Calculated properties

orthorhombic RbSb in P212121 by optB86b-vdW => lattice constant a 7.215 Å, lattice constant b 7.256 Å, lattice constant c 12.788 Å; vs experimental value: a = 7.197, b = 7.315, c = 12.815 Å (diffraction, on the paper's own axes)
zinc blende CdSe by HSE06+D3 => energy of formation -0.69 eV/atom; vs experimental value: CdSe (α, P63mc): formation enthalpy = -143.1 kJ/mol (298 K)
monoclinic BiMnO3 in C2/c by PBE (remark: the same as without the splitting, since it is a metal in PBE) => highest phonon at Γ with LO-TO splitting 506 cm⁻¹
bismuthinite (Bi2S3) by r2SCAN => lattice constant a 11.647 Å, lattice constant c 11.178 Å; vs experimental value: a = 11.322 Å (powder X-ray diffraction, on the paper's own axes)
Cr2GeC MAX phase in P63/mmc by RPBE => lattice constant a 2.971 Å, lattice constant c 12.109 Å; vs experimental value: a = 2.954, c = 12.107 Å (295 K, powder XRD)
alpha-WB in I41/amd by BLYP => bulk modulus 312 GPa; vs experimental value: bulk modulus = 381 GPa (powder, radial X-ray diffraction in a diamond anvil cell to 36 GPa)
C15 GdFe2 in Fd-3m by r2SCAN+D3 => spin moment of Gd 7.60 μB, spin moment of Fe 2.62 μB
Nb2SnC MAX phase by optB86b-vdW => volume 15.8 Å³/atom